First-principles data

formula	space group	case	functional	remark	result	lab value
GaIn5N6	Pmm2	neutral vacancy on the nitrogen sublattice (VN) (site 3 of 4), supercell of 24 atoms	PBE	-	calculated widest gap near the Fermi level 0.346 eV; calculated gap between filled and empty levels 0.000 eV	-
HfZrSi2O8	Pm	-	PBEsol	-	calculated widest gap near the Fermi level 4.185 eV; calculated gap between filled and empty levels 4.185 eV	-
Si2GeO6	C2	-	HSE06@PBE	-	calculated widest gap near the Fermi level 6.477 eV; calculated gap between filled and empty levels 6.477 eV	-
Sc4InN5	R-3m	neutral In-on-Sc antisite (site 2 of 2), 30-atom cell	r2SCAN+rVV10	-	calculated widest gap near the Fermi level 1.033 eV; calculated gap between filled and empty levels 1.033 eV	-
GaAlN2	P3m1	B substituting for Ga, 1 in 9	PBE	-	calculated widest gap near the Fermi level 2.764 eV; calculated gap between filled and empty levels 2.764 eV	-
MoWO6	P4mm	neutral antisite molybdenum on the tungsten sublattice (MoW), supercell of 32 atoms	HSE06	-	calculated widest gap near the Fermi level 1.102 eV; calculated gap between filled and empty levels 1.102 eV	-
InAs	-	neutral antisite arsenic on the indium sublattice (AsIn), supercell of 32 atoms	HSE03	-	calculated widest gap near the Fermi level 0.492 eV; calculated gap between filled and empty levels 0.492 eV	undoped InAs (zinc blende, F-43m): band gap 0.36 eV
Al5GaN6	P31m	-	r2SCAN+D3(BJ)	-	calculated widest gap near the Fermi level 4.500 eV; calculated gap between filled and empty levels 4.500 eV	-
MoW3S2Se6	Pm	neutral antisite molybdenum on the tungsten sublattice (MoW) (site 2 of 3), supercell of 24 atoms	r2SCAN+rVV10	-	calculated widest gap near the Fermi level 0.871 eV; calculated gap between filled and empty levels 0.871 eV	-
CrO3	Ama2	-	r2SCAN0	-	calculated widest gap near the Fermi level 4.405 eV; calculated gap between filled and empty levels 4.405 eV	optical gap 2.0 eV (crystalline)
GeBi2Se4	R3m	neutral vacancy on the bismuth sublattice (VBi) (site 2 of 2), supercell of 28 atoms	r2SCAN+rVV10	-	calculated widest gap near the Fermi level 0.348 eV; calculated gap between filled and empty levels 0.000 eV	-
ScAlN2	P-4m2	neutral Al vacancy, 32-atom cell	PBEsol	-	calculated widest gap near the Fermi level 2.370 eV; calculated gap between filled and empty levels 0.121 eV	-
LiBr	I4/mmm	selenium dopant on a bromine site (SeBr), +2% (001) epitaxial strain, dopant fraction 1/16	HSE06@PBE	-	calculated widest gap near the Fermi level 3.759 eV; calculated gap between filled and empty levels 1.274 eV; net spin moment of the cell 1 μB; largest spin moment on one atom 0.315 μB	undoped LiBr (NaCl structure, Fm-3m): band gap 7.6 eV
HgBrI	P-4m2	tellurium dopant on a bromine site (TeBr), 12.5% Te substitution	HSE06@PBE	doubtful	calculated widest gap near the Fermi level 0.822 eV	undoped HgBrI (alloy, Cmc21): band gap 2.7 eV (approximate absorption edge from UV-vis diffuse reflectance)
SnGeSSe	R3m	neutral vacancy on the tin sublattice (VSn), supercell of 28 atoms	PBE	doubtful: the k-points may have missed a band edge, or a crossing of bands	calculated widest gap near the Fermi level 0.513 eV; calculated gap between filled and empty levels 0.035 eV	-
SiGe	R3m	biaxial ε_∥ = +2.4% in (0001) ∥ {111}_cubic	r2SCAN+rVV10	-	calculated widest gap near the Fermi level 0.278 eV; calculated gap between filled and empty levels 0.278 eV	Si0.5Ge0.5 (alloy, amorphous): optical gap 1.45 eV (film, hydrogenated a-Si,Ge:H, about 50 at.% Ge, glow discharge, Tauc plot)
ZrNiF6	Fm-3m	indium dopant on a nickel site (InNi), 1-in-4 replacement	HSE06	doubtful: the moment doesn't fit the electron count, so bands are partly filled on this k-mesh	calculated widest gap near the Fermi level 4.827 eV; calculated gap between filled and empty levels 0.000 eV; net spin moment of the cell 5.25 μB; largest spin moment on one atom 1.625 μB	-
tetragonal γ-AlLiO2	-	nitrogen dopant on an oxygen site (NO), 6.25% N substitution	B3LYP	doubtful	calculated widest gap near the Fermi level 3.205 eV	-
Cd6SSe5	R3	Sb substituting for Cd (site 1 of 4), 1 in 12	AM05	doubtful	calculated widest gap near the Fermi level 0.654 eV; calculated gap between filled and empty levels 0.000 eV	-
BeCd3S2Se2	Cmm2	neutral antisite cadmium on the beryllium sublattice (CdBe), supercell of 32 atoms	HSE06@PBE	-	calculated widest gap near the Fermi level 2.064 eV; calculated gap between filled and empty levels 2.064 eV	-
3C-SiC	F-43m	-	HSE06@PBE	-	calculated widest gap near the Fermi level 2.253 eV; calculated gap between filled and empty levels 2.253 eV	band gap 2.2 eV (3C, 298 K)
zincblende SnSi	-	-	PBEsol0	-	calculated widest gap near the Fermi level 1.684 eV; calculated gap between filled and empty levels 1.684 eV	-
HfSi2N4	Pm	neutral vacancy on the nitrogen sublattice (VN) (site 8 of 8), supercell of 28 atoms	rSCAN	doubtful: the moment doesn't fit the electron count, so bands are partly filled on this k-mesh	calculated widest gap near the Fermi level 1.067 eV; calculated gap between filled and empty levels 0.000 eV	-
Ga4Se3S	P3m1	silicon dopant on a gallium site (SiGa) (site 3 of 4), 25% Si substitution	PBE0	doubtful	calculated widest gap near the Fermi level 0.619 eV; net spin moment of the cell 0.250 μB; largest spin moment on one atom 0.064 μB	-